First-principles data

crystal  space group  theory  formation energy [eV/atom]  experiment
L12 GaPt3  #221  GGA-PBEsol  -0.47  formation enthalpy -165 kJ/mol, or -0.428 eV/atom (powder, direct synthesis calorimetry at 1373 K)